La2CrO6 (C2/c): calculated and measured properties

Band gap: calculated: HSE06 3.30 eV; PBEsol 2.00 eV; PBE 2.06 eV; r2SCAN 2.26 eV; r²SCAN+rVV10 2.20 eV; GW (G0W0 from PBEsol) 4.43 eV; BEEF-vdW 2.24 eV; GW (G0W0 from r²SCAN) 3.92 eV; optB88-vdW 2.36 eV; TASK 2.36 eV; DD-r²SCANH with spin-orbit coupling 3.92 eV; HISS+SOC 4.02 eV; r²SCAN+U 2.26 eV | measured: 2.39 eV (powder, diffuse reflectance absorption edge)
Volume: calculated: r²SCAN+U 14.25 Å³/atom; SevenNet-l3i5 (machine-learned potential) 14.52 Å³/atom; r²SCAN+rVV10 14.06 Å³/atom; r2SCAN 14.25 Å³/atom; PBE 14.53 Å³/atom; PBEsol 13.89 Å³/atom; HSE06 14.23 Å³/atom | measured: 14.26 Å³/atom (diffraction)
Highest zone-center phonon (calculated without LO-TO splitting): calculated: HSE06 985 cm⁻¹; r2SCAN 959 cm⁻¹ | measured: 921 cm⁻¹ (powder, Raman)